compound; space group; system; theory; remark; highest zone-center phonon [cm-1]; observed
Eu1 Si2; P6/mmm; -; DFT (r2SCAN); "not the ground state; doubtful: differences from other cells or methods may come from unequal k-meshes, smearings or other settings; without LO-TO splitting"; 417; -
In2 S1 Sc2; R-3m; -1.5% [11-20] uniaxial strain; PET-MAD-S 1.6 (machine-learned potential); without LO-TO splitting; 357; -
C1 Ga4 O4; I-4; +0.5% [110] uniaxial strain; DFT (r2SCAN); without LO-TO splitting; 774; -
SbPO4; Cmcm; -; SevenNet-l3i5 (machine-learned potential); without LO-TO splitting; 980; SbPO4 (monoclinic layered, P21/m): highest zone-centre phonon 1053 cm⁻¹ (powder, 300 K, Raman scattering)
Al2 W1 Zn1; I-4m2; external pressure of 10 GPa; PET-MAD-S 1.6 (machine-learned potential); without LO-TO splitting; 390; -
Al3 In2 P2 Sb3; R3m; at the lattice parameters of In2Al3As2Sb3; DFT (r2SCAN); without LO-TO splitting; 405; -
InSiS3; P-31m; +1% biaxial strain in the (0001) plane, other dimensions held; DFT (LDA); without LO-TO splitting; 571; -
Au1 Ga2 La1; R-3m; biaxially strained by +3% in the (0001) plane; hybrid DFT (HSE06); without LO-TO splitting; 162; -
Mo1 Ni1 Ru2; P4/mmm; -; HSE12s; without LO-TO splitting; 251; -
Mg1 Te4 Zn3; P3m1; -; PET-OMat-S (machine-learned potential); without LO-TO splitting; 270; -
Co2 Pt1 Ti1; P4/mmm; (001) in-plane biaxial strain of -2.25%, no out-of-plane cell relaxation; SevenNet-l3i5 (machine-learned potential); without LO-TO splitting; 258; -
Al1 In1 Ti2; P4/mmm; -; PET-OMat-S (machine-learned potential); without LO-TO splitting; 307; -
Cd1 Hg1 Ni1 Rh1; F-43m; -; hybrid DFT (HSE06); without LO-TO splitting; 186; -
Ge1 Pb1 Si4; Imm2; -; PET-OMAD-S (machine-learned potential); without LO-TO splitting; 448; -
Ba4 Bi1 Cl5; Immm; -; DFT (PBEsol); without LO-TO splitting; 176; -
Bi3 La3 Lu1 Sb3 Y2; Cm; -; DFT (PBEsol); without LO-TO splitting; 159; -
Ba2ZrGeO6; P4/mmm; -; MACE-MPA-0 (machine-learned potential); without LO-TO splitting; 668; -
Al1 In1 Se2 Te1; Cm; biaxially strained by -1.6% in the (001) plane; r2SCAN+D3(BJ); without LO-TO splitting; 333; -
Ga2Al3N3P2; R3m; -; DFT (r2SCAN); without LO-TO splitting; 734; -
AuGeAs2; C2/m; at 5 GPa; DFT (PBEsol); without LO-TO splitting; 223; -
Cu1 Rh1 Sn1 Ti1; F-43m; -; DFT (PBEsol); without LO-TO splitting; 208; -
Be2 Mg1 P2; P-3m1; -; DFT (r2SCAN); without LO-TO splitting; 531; -
YSeF; P4/nmm; -; SevenNet-l3i5 (machine-learned potential); without LO-TO splitting; 266; -
La1 Sb2 Se2 Y3; Pm; -; DFT (r2SCAN); without LO-TO splitting; 184; -
rocksalt PbTe; -; +2.4% [111] uniaxial strain; GFN1-xTB (tight binding); without LO-TO splitting; 22; unstrained PbTe (rocksalt, Fm-3m): highest zone-centre phonon 25.81 cm⁻¹ (single crystal, 100 K, inelastic neutron scattering)
BaIBr; Pnma; -; DFT (PBEsol); without LO-TO splitting; 123; -
Al3 P3 S3 Tl2; Pm; -; PET-OMAD-S+D3(BJ) (machine-learned potential); without LO-TO splitting; 498; -
Hg7Se6Te; R3m; at 2 GPa; DFT (PBEsol); without LO-TO splitting; 186; -
As5 In6 Sb1; Pmm2; -; GFN1-xTB (tight binding); without LO-TO splitting; 232; -
Cu1 Sn1 Zr1; P63mc; -; PET-OMat-S (machine-learned potential); without LO-TO splitting; 208; -
ScPOTeSe2; P1; -; SevenNet-l3i5 (machine-learned potential); without LO-TO splitting; 897; -
Ag1 Pd1 Rh1 Zn1; F-43m; -; PET-MAD-S 1.6 (machine-learned potential); without LO-TO splitting; 204; -